DFT results

C15 CaAl$_{2}$ [#227] by rSCAN => density of states N(E) averaged over approximately E$_{F}$ ± 0.2 eV 0.432 states/eV per atom
Zn$_{2}$Ta$_{2}$O$_{7}$ [#227], in the unit cell of Cd$_{2}$Ta$_{2}$O$_{7}$ by LDA => theoretical VBM–CBM gap 1.34 eV
BiAlO$_{2}$Te [#107] by LDA => density of states N(E) averaged over approximately E$_{F}$ ± 0.2 eV 0.090 states/eV per atom
zinc-blende GaP by GFN1-xTB (tight binding) => mean atomic volume 22.5 Å3/atom [lab value: volume 20.24 Å³/atom (diffraction)]
MoSSe, nanosheet by Stillinger-Weber (force field) (remark: without LO-TO splitting) => top zone-centre optical mode 490 cm^-1
Pb$_{3}$HfTi$_{2}$O$_{9}$ [#65] by PBEsol+U => mean atomic volume 12.9 Å3/atom
Tl$_{2}$SbBi [#115] by rev-vdW-DF2 (remark: without LO-TO splitting) => top zone-centre optical mode 125 cm^-1
GaSe, sheet by PBEsol (remark: without LO-TO splitting) => top zone-centre optical mode 306 cm^-1
LiAg3Rh2O6 [C2/m], +3% uniaxial strain along [001] by PBE => theoretical VBM–CBM gap 0.00 eV
In$_{2}$GaAlS$_{6}$ [#187] by GW (G₀W₀@PBE) => theoretical VBM–CBM gap 1.26 eV
BaC$_{2}$ [#15] by WC => relative total energy (I4/mmm phase taken as zero) -8.11 meV/atom
LuAl$_{3}$O$_{6}$ [#146] by PBE (remark: without LO-TO splitting) => top zone-centre optical mode 709 cm^-1